SrTe (P6$_3$/mmc), (10$\bar{1}$0) facet, film thickness 11.9 Å; evGW0@PBEsol; calculated lowest direct bandgap 3.595 eV [measured: bulk SrTe (Fm-3m): smallest direct gap = 3.6 eV (optical spectroscopy)]
CsAcS$_2$ (R$\bar{3}$m), (11$\bar{2}$0) facet, film thickness 11.1 Å; HSEsol; calculated lowest direct bandgap 3.047 eV